Calculated properties

In the lab, unstrained AgGaO2 (Pna21) shows a band gap of 2.2 eV (powder). alpha-AgGaO2 [R-3m] (+1.5% shear strain between [11-20] and [0001]) was studied in hybrid DFT (HSE06), where its computed min. direct gap equals 3.447 eV, its energy difference ΔE with respect to the unstrained lattice equals 0.123 meV/atom and its shear stress equals 0.219 GPa. Ta₅W intermetallic [No. 164] was studied in MS-PBEl, where its volume equals 17 Å³ per atom. Within rMS-RPBEl, the platinum silicide PtSi₂ [No. 225] is found to have a volume of 16 Å³ per atom. ordered GaP₀.₆Sb₀.₄ [No. 160] (uniaxially strained by +1.6% along [112̄0]) was studied in hybrid DFT (HSE06), where its volume equals 24 Å³ per atom. Sn3Ge5 [Cm] (+3% biaxial strain in the (001) plane, other dimensions held) was studied in DFT (r2SCAN), where its lowest Γ-point phonon frequency excluding acoustic modes (imaginary reported as negative) equals 47.20 cm^-1. CoCuAl₄ intermetallic [No. 166] was studied in DFT-PBEsol, where its ρλ figure of merit for basal-plane transport equals 8.742 10⁻¹⁶ Ω m², its c-axis resistivity–mean free path product equals 11.20 10⁻¹⁶ Ω m², its Hill-averaged Poisson ratio equals 0.303, its longitudinal wave velocity of the polycrystalline aggregate equals 6.536 km s⁻¹, its polycrystalline transverse sound velocity equals 3.476 km s⁻¹ and its Debye temperature from elastic constants equals 466.6 K. Within DFT-PBEsol, AlInGa₂N₂As₂ [No. 6] is found to have an incompressibility of 104 GPa. Ru₂Pt intermetallic [No. 71] was studied in DFT (r2SCAN), where its resistivity ρ at 300 K equals 10 uOhm cm.